DFT results

DFT-PBEsol run on Ti3Mo3C4N2 [P4mm] finished: volume = 10 Å³ per atom
DFT (LDA) run on ordered Zr0.75Ti0.25S2 [R-3m] finished: volume = 21 Å³ per atom
DFT (LDA) run on SnSi9 [Imm2] finished: volume = 21 Å³ per atom
HSE03 run on TaCo2B2 [I4/mmm], -1.5% equibiaxial strain in (110) finished: volume = 9 Å³ per atom
DFT (r2SCAN) run on ordered Rb0.5Li0.5GaS2 [I-4] finished: volume = 24 Å³ per atom
CHGNet 0.3.0 (machine-learned potential) run on 2H-silver aluminate, -0.75% equibiaxial strain in (11-20) finished: volume = 11 Å³ per atom; vs observed: unstrained AgAlO2 (P63/mmc): volume 11.09 Å³/atom (diffraction)
r2SCAN+D3(BJ) run on GaTeH [P1] finished: volume = 25 Å³ per atom
HSE06+D3 run on rhombohedral Se [R-3] finished: volume = 30 Å³ per atom; vs observed: volume 27.51 Å³/atom (diffraction)
r2SCAN+rVV10 run on Mn3HgTe4 [Pm] (remark: not the ground state) finished: volume = 32 Å³ per atom
HSE12s run on ZrIr2Zn [P4/mmm] finished: volume = 15 Å³ per atom
LAK run on MoCuNi2 [I4/mmm] finished: volume = 12 Å³ per atom
r2SCAN0 run on Al2NP [R3m], under 2.5 GPa finished: volume = 14 Å³ per atom